formula, symmetry, case, functional, remark, result, expt.
Janus SnSSe, P3m1, "sheet, 4 layers", HSEsol, "doubtful: the run may have ended in a false, metastable or unconverged electronic or spin state", calculated E_gap 1.23 eV, "SnSSe (alloy, P-3m1): band gap 1.59 eV (nanostructure, diffuse reflectance)"
Mg3ZnO4, No. 221, "Va_Mg (q = 0) defect, supercell size: 32 atoms, reference: pure elements", DFT (PBE), -, E_form 7.27 eV, -